With GFN1-xTB (tight binding), we obtain for WNbSSe$_3$ [P3m1] a volume of 17.8 Å³/atom. Calculations on Zr$_5$Te [C2/m] with DFT-r2SCAN yield a volume of 22.9 Å³/atom. With AM05, we obtain for CdAu2Zn [P4/mmm] a volume of 16.9 Å³/atom. Calculations on Al$_4$YZn [P$\bar{3}$m1] with PET-OMat-S (machine-learned potential) yield a volume of 19.1 Å³/atom. Calculations on Co$_4$AuSc [F$\bar{4}$3m] with DFT-HSE06 yield a volume of 14.2 Å³/atom. Calculations on AgAuCa [Imm2] with DFT-PBEsol yield a volume of 21.9 Å³/atom. Calculations on InSc$_6$N$_7$ [I4/mmm] with PET-OMAD-S (machine-learned potential) yield a volume of 11.4 Å³/atom. With DFT-HSE06, we obtain for Ga$_3$Rh$_6$Zr$_2$Hf [Immm] a volume of 15.3 Å³/atom. Calculations on AlGa$_2$N$_3$ [P3m1] (+3% axial strain in the [0001] direction) with rVV10 yield a volume of 11.8 Å³/atom. Calculations on Ag2InSnSb2 [Cm] with optB88-vdW yield a volume of 25.6 Å³/atom. With DFT-HSE06, we obtain for Ta2Si [I4/mcm] (+2.4% biaxial strain in the (110) plane) a volume of 16.5 Å³/atom. With r2SCAN+D4, we obtain for ordered Hg$_{0.4}$Mg$_{0.6}$S [R3m] a volume of 23.7 Å³/atom. With rVV10, we obtain for ottemannite Sn2S3 [Pnma] (-1% biaxial strain in the (001) plane) a volume of 24.3 Å³/atom. When unstrained Sn2S3 (Pnma) is measured, the volume is 23.28 Å³/atom (diffraction). With DFT-PBEsol, we obtain for CuSeO$_3$ [P2$_1$/m] a volume of 11.2 Å³/atom. In the lab, CuSeO3 (P-1) shows a volume of 13.20 Å³/atom (diffraction). Calculations on ordered ZnW$_{0.5}$Mo$_{0.5}$N$_2$ [P$\bar{6}$m2] with DFT-r2SCAN yield a volume of 9.9 Å³/atom. With PET-MAD-S 1.6 (machine-learned potential), we obtain for GeSe$_2$ [I$\bar{4}$2d] (+1.5% (110) biaxial strain) a volume of 28.5 Å³/atom. Calculations on In$_2$B$_2$AsP$_3$ [Pm] with DFT-PBEsol yield a volume of 18.0 Å³/atom. With DFT-r2SCAN, we obtain for Al$_5$Zn$_3$Sr$_2$ [P$\bar{4}$m2] a volume of 21.0 Å³/atom. With DFT-r2SCAN, we obtain for Cu$_5$Ti [Cmmm] a volume of 12.3 Å³/atom. With DFT-PBEsol, we obtain for AlYLaZn [F$\bar{4}$3m] a volume of 24.3 Å³/atom. Calculations on ordered Cs$_{0.5}$Rb$_{0.5}$HCl$_2$ [I422] with DFT-r2SCAN yield a volume of 28.5 Å³/atom. Calculations on BiCuO$_2$ [C2/m] with DFT-r2SCAN yield a volume of 17.2 Å³/atom. Calculations on NbTa$_2$ [I4/mmm] with PET-MAD-S 1.6 (machine-learned potential) yield a volume of 18.2 Å³/atom. With DFT-PBEsol, we obtain for δ-SnAu [P6$_3$/mmc] (-1% axial strain in the [0001] direction) a volume of 22.4 Å³/atom. Measurements on unstrained SnAu (P63/mmc) find a volume of 22.35 Å³/atom (diffraction).